Crystal; Space group; Theory; Calculated band gap [eV]; measured
SnIr2Ti2S; #122; r2SCAN; 0.57; -
TiBaO3; #38; HSE06; 3.88; TiBaO3 (P4mm): band gap 3.2 eV (undoped)
CuOsRe2; #63; r2SCAN; 0.00; -
V2Sr3O8; #167; HSE06; 5.28; V2Sr3O8 (R-3m): band gap 3.45 eV (powder, 295 K, UV-visible diffuse reflectance)
Ba2In2O5; Ama2; r2SCAN+U; 1.37; Ba2In2O5 (Ima2): optical gap 2.94 eV (at an unstated temperature, by diffuse reflectance spectroscopy, on a polycrystal)
Nb2CaO4; #35; r2SCAN; 1.51; -
Sc4HfN5; Immm; r2SCAN; 0.00; -
AlGaZnGeN4; #4; HSE06; 3.55; -
MoNb7IrTi7La8O48; #1; r2SCANh; 1.67; -
Sr7Zr(BO3)6; R-3; DD-r2SCANH with spin-orbit coupling; 7.74; -
Co3Ni2Ir; Amm2; r2SCAN; 0.00; -
ZnIn2GeN4; I-4; HSE06; 1.47; -
ordered WTe0.5Se1.5; #194; HSE06; 1.44; -
Au2BeO4; #141; HSE06; 2.88; -
Mg2Li2Si3Te3Se6; #1; HSE06; 2.24; -
AlZrSc3Si2Te; #63; r2SCAN+rVV10; 0.00; -
B2AsP; #65; HSE06; 1.17; -
Ag5Pd2In5S12O48; #10; HSE06; 0.99; -
HfMgAs2; #164; r2SCAN; 0.00; -
InMoB; #65; r2SCAN; 0.00; -
BeCN2; #36; HSE06 with spin-orbit coupling; 1.91; -
CsGaTiGeO6; C2; HSE06; 5.69; -
AlLiSi2N4; #7; HSE06; 5.99; -
HgCs2Te; #225; G0W0 with spin-orbit coupling; 2.77; -
Hg4Zr6Sc3B16; #12; r2SCAN; 0.00; -
trirutile-type Ta2MgO6; -; HSE06; 4.44; optical gap 4.28 eV (at an unstated temperature, from the absorption edge in transmission, on a single crystal)
CdY2Se4; #74; HSE06; 1.94; -
CH; #164; r2SCAN+D4; 3.87; -
Al24ZrGe4TcO48; #3; HSE06; 2.91; -
LiGaTe2; P-4m2; HSE06; 1.51; LiGaTe2 (chalcopyrite, I-42d): band gap 2.41 eV (single crystal, 298 K)
WTe2; #12; r2SCAN+rVV10; 0.00; WTe2 (6-layer polytype, Pmn21): band gap 0.03 eV (film, doped, 2 layers, 10 K, ARPES)
HfAgF6; #12; HSE06; 2.87; -